First-principles data

| Compound | Symmetry | Method | Elastic constant C33 [GPa] | Elastic constant C44 [GPa] | Elastic constant C66 [GPa] | observed |
|---|---|---|---|---|---|---|
| θ-CuAl<sub>2</sub> | I4/mcm | AM05 | 211 | 29.9 | 53.0 | - |
| Zr<sub>2</sub>SnC MAX phase | - | rev-vdW-DF2 | 241 | 95.1 | 82.8 | - |
| chalcopyrite CuGaSe<sub>2</sub> | I-42d | r2SCAN+rVV10 | 99.6 | 44.1 | 44.6 | - |
| ScF3 | Pm-3m | MS2 | 252 | 18.4 | 18.4 | - |
| h-LuMnO<sub>3</sub> | P6<sub>3</sub>cm | LAK | 363 | 105 | 62.3 | - |
| hexagonal close-packed Zn | - | DFT (PBE) | 58.7 | 33.6 | 61.6 | C33 = 61 GPa (single crystal, 298 K, adiabatic), C44 = 38.79 GPa (hcp, single crystal, 295 K, adiabatic), C66 = 63.6 GPa (hexagonal, single crystal, 298 K) |
| ZrGeO4 | I41/a | revPBE | 248 | 58.0 | 89.9 | - |
| L12 Cu<sub>3</sub>Au | - | r2SCAN+D3 | 217 | 82.9 | 82.9 | C44 = 68 GPa (L1_2, single crystal, 298 K) |
| chalcopyrite CdGeAs<sub>2</sub> | - | r2SCAN+D4 | 83.1 | 42.9 | 40.3 | C33 = 86.6 GPa (single crystal), C44 = 43.2 GPa (single crystal), C66 = 40.8 GPa (tetragonal, single crystal, 298 K) |
| rutile FeF<sub>2</sub> | P4<sub>2</sub>/mnm | DFT (r2SCAN) | 178 | 36.3 | 80.1 | C33 = 173.2 GPa (298 K) |
| ZrW2O8 | P213 | DFT (PBE) | 140 | 27.3 | 27.3 | C44 = 27.4 GPa (alpha, cubic, 300 K, resonant ultrasound) |
| iron pyrite (FeS<sub>2</sub>) | - | r2SCANh | 387 | 123 | 123 | C44 = 114 GPa (pyrite, single crystal, 298 K) |